Calculated properties

tetragonal AgCuCdSiSe$_4$ [I$\bar{4}$, no. 82] by PET-OMat-S (machine-learned potential) => B$_0$ 54 GPa
cubic In$_4$BiSb$_3$ [P$\bar{4}$3m, no. 215], +2.4% uniaxial strain along [001], other dimensions held by vdW-DF2 => lowest Γ-point phonon frequency excluding acoustic modes (imaginary reported as negative) 29.78 cm-1
tetragonal AgCuPS$_4$ [I$\bar{4}$, no. 82] by DFT (PBEsol) => ΔE$_f$ -0.22 eV/atom
Y3Sc2InN6 [P2/m] by HSE06 hybrid DFT => volume 13.2 Å3/atom
triclinic Zn$_4$SeS$_3$F$_4$ [P1, no. 1] by WC (remark: doubtful: it includes the strain energy of another functional's geometry) => ΔE$_f$ -1.28 eV/atom
triclinic Cd$_2$SnPbGe$_2$P$_2$As$_2$ [P1, no. 1] by DFT-LDA => average DOS within approximately ±0.4 eV of the Fermi level 0.137 states/eV per atom, alloy formation enthalpy from the P1 parent compounds CdSnGePAs and CdPbGePAs 1.399 meV atom⁻¹
2H-WSe$_2$ [P6$_3$/mmc, no. 194], +3% uniaxial strain along [11-20] by DFT-LDA => calculated band gap 0.90 eV [observed: unstrained WSe2 (2H, P63/mmc): band gap 1.2 eV]
SiP [P63mc] by RPA@r2SCAN => ΔE (vs. R$\bar{3}$m phase) 287.4 meV atom⁻¹
L12 Ni$_3$Fe, -1.2% biaxial strain in the (001) plane by r2SCAN meta-GGA (remark: without LO-TO splitting) => highest phonon wavenumber at q = 0 (without LO–TO splitting) 302 cm-1
monoclinic AuGaSe$_2$ [C2, no. 5] by DFT (PBEsol) => elastic Debye temperature θ$_D$ 161.0 K
YFe2Ge2 [I4/mmm] by GAM (remark: doubtful: it relaxed to a cell whose proportions differ from the given one's by over 8%) => volume 16.7 Å3/atom
La6LuScO2 [Fm-3m] by r2SCAN meta-GGA => volume 27.2 Å3/atom